Calculated properties

HfNb3N4 (I4/mmm, No. 139) by DFT (r2SCAN) -> average volume per atom 11 Å³/atom
Pb3Ge5 (Amm2, No. 38) by PET-OMat-S (machine-learned potential) (remark: doubtful: it relaxed to a cell whose proportions differ from the given one's by over 8%) -> average volume per atom 31 Å³/atom
Ag7Sn (Fm-3m), +1.5% biaxial strain in the (111) plane by WC -> electronic density of states near the Fermi level (within about 0.2 eV) 0.264 states/eV per atom
monoclinic aluminum niobate, -1% (001) biaxial strain by DFT-PBEsol -> total energy per atom referenced to zero strain 2.904 meV per atom, mean in-plane stress (negative in compression) -4.006 GPa
TaTi2SiC4 (P3m1, No. 156) by OFR2 -> average volume per atom 13 Å³/atom
YScIn2N4 (R3m, No. 160) by DFT (r2SCAN) -> computed direct band gap 1.821 eV
TiPd2In (Fm-3m, No. 225) by PET-OMAD-S (machine-learned potential) -> average volume per atom 16 Å³/atom
HfZrTa2Ge2 (I4mm), +1% uniaxial strain along [110] by optB86b-vdW -> electronic density of states near the Fermi level (within about 0.2 eV) 0.473 states/eV per atom, total energy per atom referenced to zero strain 1.772 meV per atom, stress along the uniaxial loading direction (positive for tension) 3.100 GPa
BaCdGaGe2 (I-4m2, No. 119) by PET-MAD-S 1.6 (machine-learned potential) (remark: doubtful: it relaxed to a cell whose proportions differ from the given one's by over 8%) -> average volume per atom 24 Å³/atom
WSSe (R3m, No. 160), +0.5% (0001) biaxial strain by HSE06+D3(BJ) -> computed direct band gap 2.330 eV, total energy per atom referenced to zero strain 0.775 meV per atom, mean in-plane stress (negative in compression) 1.532 GPa; vs experiment: WSSe (alloy, P63/mmc): optical gap = 1.77 eV (1 layer, micro-photoluminescence peak)
CoPdGe4 (R-3m, No. 166) by hybrid DFT (HSE06) -> average volume per atom 16 Å³/atom
Sr3Ga2O6 (I4/mmm) by DFT (r2SCAN) -> lowest zone-center optical phonon frequency (negative if imaginary) 85.73 1/cm